Computed values

formula, space group, case, expt., functional, remark, result
SrPdP (strontium palladium phosphide), #194, -, -, r²SCAN, -, mean atomic volume 22.0 A^3/atom
Cs2TiBr5I, #107, +0.5% (110) biaxial strain, -, GGA-PBEsol, -, computed band gap Eg 1.07 eV
Zn2SnGeSb4, #82, -, -, r²SCAN, -, softest optical mode frequency at q = 0 (negative if unstable) 51.68 cm⁻¹
InAs (indium arsenide), #129, -, "InAs (F-43m): band gap = 0.41 eV (0 K, zero-temperature Varshni value quoted from the literature)", r²SCAN+rVV10, -, computed band gap Eg 0.00 eV
Cs2NaAsBr6, #225, -, -, GLLB-SC, -, computed band gap Eg 4.18 eV
Sn4Se5S3, #8, -, -, mBEEF, -, electron effective mass m* 0.40 m_e
Al3Rh3Ni2PdZn3, #44, -, -, r²SCAN, doubtful: the cell is unstable against strain in DFT, isotropic shear modulus μ (Hill approximation) 62.14 GPa; E_Hill 167.8 GPa; Poisson's ratio (Hill) 0.350; longitudinal sound velocity vl (polycrystalline) 5.572 km s⁻¹; S-wave velocity of the polycrystalline material 2.674 km s⁻¹; θD from the mean sound velocity 381.8 K
alpha-Tl, -, -, -, GGA-PBEsol, -, softest optical mode frequency at q = 0 (negative if unstable) 32.61 cm⁻¹
Nb2TiAlC2 (niobium titanium aluminum carbide), #186, -, -, N12, -, ΔHf -0.72 eV/atom
intermetallic NbAlCo4, #216, -, -, r²SCAN, doubtful, mean atomic volume 12.5 A^3/atom
BaMg5P4 (barium magnesium phosphide), #164, uniaxial [1-100] strain of +1.5%, -, GGA-PBEsol, without LO-TO splitting, highest optical phonon frequency at Γ 343 cm⁻¹
CaS2, I4/mcm, -, -, GGA-PBEsol, -, ΔHf -1.45 eV/atom
Mg3InAlS6 (magnesium indium aluminum sulfide), #160, -, -, PET-OMat-S+D3(BJ) (machine-learned potential), -, bulk modulus B 59 GPa
Cu6BSn2, #225, -, -, HSE, -, ΔHf 0.21 eV/atom
intermetallic Sc3ZrCu2, #123, +2.4% (001) biaxial strain, -, r²SCAN+D3(BJ)+SOC, -, DOS within ~0.2 eV of EF 0.828 states/eV per atom; mean in-plane stress (negative in compression) 3.401 GPa
Ba2SeTe, #123, -, -, HSE, -, lattice parameter a 4.847 Å; lattice parameter c 6.858 Å; density ρ 4.959 g/cm^3; average nearest-neighbour interatomic distance 3.427 Å; mean interatomic distance between tellurium and its 6 nearest neighbouring atoms 3.428 Å
Sr3CuAg2As3, R32, at 2 GPa, -, r²SCAN, without LO-TO splitting, highest optical phonon frequency at Γ 229 cm⁻¹
BaCaPF, #129, -, -, BEEF-vdW, -, bulk modulus B 34 GPa
gamma′-GaSe, #166, -4.5% (0001) biaxial strain, unstrained GaSe (P63/mmc): volume = 24.24 Å³/atom (diffraction), HSE06+D3, -, mean atomic volume 23.5 A^3/atom
Cd3Hg2S5, R3m, -, -, Stillinger-Weber (force field), -, softest optical mode frequency at q = 0 (negative if unstable) 40.63 cm⁻¹
intermetallic BaMgAu2, #166, -, -, HSE, -, DOS within ~0.2 eV of EF 0.432 states/eV per atom; average Fermi velocity 7.317 10⁵ m/s; isotropic shear modulus μ (Hill approximation) 19.70 GPa; E_Hill 51.33 GPa; c11 82.62 GPa; c12 38.31 GPa
Be2STe, #122, +1.2% (001) biaxial strain, -, GGA-PBEsol, -, computed Eg (direct) 1.926 eV
CaLaIr, P3m1, on the lattice of SrLaIr, -, HSE, -, computed band gap Eg 0.00 eV
intermetallic HfLiNi, #107, -, -, optPBE-vdW, -, DOS within ~0.2 eV of EF 0.498 states/eV per atom; average Fermi velocity 3.611 10⁵ m/s